Ca6OSi2 (P21/c, No. 14), cadmium-for-calcium substitution (Cd_Ca) (site 1 of 3), sublattice concentration 1/24; PBE0; calculated max. energy gap near E_F: 1.113 eV; calculated highest occupied to lowest unoccupied eigenvalue gap: 1.113 eV
YVO4 (Cmcm), Ca substituting for Y, 25% Ca; HSE06 hybrid DFT; calculated max. energy gap near E_F: 4.896 eV; calculated highest occupied to lowest unoccupied eigenvalue gap: 0.000 eV [lab value: undoped YVO4 (I41/amd): band gap 3.5 eV]
BrCl3PdTl2 (Amm2, No. 38), cadmium-for-thallium substitution (Cd_Tl), sublattice concentration 1/8; HSE06 hybrid DFT; calculated max. energy gap near E_F: 2.130 eV; calculated highest occupied to lowest unoccupied eigenvalue gap: 0.000 eV
In4Ga3P3As4 (Cm), neutral Ga-on-As antisite (site 1 of 4), 42-atom cell; HSE06 hybrid DFT; calculated max. energy gap near E_F: 0.224 eV; calculated highest occupied to lowest unoccupied eigenvalue gap: 0.000 eV
FeKMo2O8 (P-3, No. 147), neutral iron-on-molybdenum antisite (Fe_Mo), 36 atoms/cell; r2SCAN meta-GGA; calculated max. energy gap near E_F: 1.275 eV; calculated highest occupied to lowest unoccupied eigenvalue gap: 1.275 eV
ilmenite O3SnZn, tungsten-for-zinc substitution (W_Zn), sublattice concentration 1/8; HSE06 hybrid DFT; calculated max. energy gap near E_F: 2.084 eV; calculated highest occupied to lowest unoccupied eigenvalue gap: 1.158 eV; cell spin magnetic moment: 2 μB [lab value: undoped O3SnZn (R-3): optical gap 3.7 eV (at an unstated temperature, by optical absorption)]
Y3Sc5N8 (C2/m), neutral Cu interstitial, 32-atom cell; r2SCAN+D3(BJ)-ATM; calculated max. energy gap near E_F: 0.228 eV; calculated highest occupied to lowest unoccupied eigenvalue gap: 0.000 eV
SnGe2SiSe8 (P2); evGW@r2SCAN; calculated max. energy gap near E_F: 3.139 eV; calculated highest occupied to lowest unoccupied eigenvalue gap: 3.139 eV
BaMn2O14Si4Sr2 (C2, No. 5); r2SCAN+rVV10; calculated max. energy gap near E_F: 1.744 eV; calculated highest occupied to lowest unoccupied eigenvalue gap: 1.744 eV
CdClF2Tl (P4mm, No. 99), bromine-for-chlorine substitution (Br_Cl), 25% Br-doped; rVV10; calculated max. energy gap near E_F: 1.946 eV; calculated highest occupied to lowest unoccupied eigenvalue gap: 1.946 eV
Al2GaP2Sb (I-4m2, No. 119), zinc-for-aluminum substitution (Zn_Al), sublattice concentration 1/10; DFT (PBEsol) (remark: doubtful); calculated max. energy gap near E_F: 0.554 eV
BaO8P2Si (C2/m, No. 12); TPSSh; calculated max. energy gap near E_F: 6.949 eV; calculated highest occupied to lowest unoccupied eigenvalue gap: 6.949 eV
Al2SSi (I-42d, No. 122), selenium-for-sulfur substitution (Se_S), 25% Se-doped; r2SCAN meta-GGA; calculated max. energy gap near E_F: 1.376 eV; calculated highest occupied to lowest unoccupied eigenvalue gap: 1.376 eV
S4Se2Zr3 (P-3m1, No. 164); HSE06+D3(BJ); calculated max. energy gap near E_F: 1.106 eV; calculated highest occupied to lowest unoccupied eigenvalue gap: 1.106 eV
Al3AsPSb (P1, No. 1); r2SCAN meta-GGA; calculated max. energy gap near E_F: 1.019 eV; calculated highest occupied to lowest unoccupied eigenvalue gap: 1.019 eV
Cd5Se6Zn (P1, No. 1); r2SCAN meta-GGA; calculated max. energy gap near E_F: 1.148 eV; calculated highest occupied to lowest unoccupied eigenvalue gap: 1.148 eV